r2SCAN meta-GGA run on monoclinic gallium(III) selenide finished: cell length a = 6.720 Å, b-axis lattice constant = 11.81 Å, cell length c = 6.690 Å, density = 4.970 g/cm^3, average distance from each atom to its closest neighbor = 2.386 Å, β (conventional cell) = 108.6 degrees; vs measured: a = 6.66 Å (diffraction structure determination, on the paper's own axes)
r2SCAN meta-GGA run on In2Se (indium(I) selenide) (#58) finished: cell length a = 11.46 Å, b-axis lattice constant = 15.41 Å, cell length c = 3.872 Å, density = 5.994 g/cm^3, average distance from each atom to its closest neighbor = 2.822 Å, distance from selenium to the closest atom in its first coordination shell = 2.778 Å; vs measured: In2Se (phase not stated): density = 6.17 g/cm³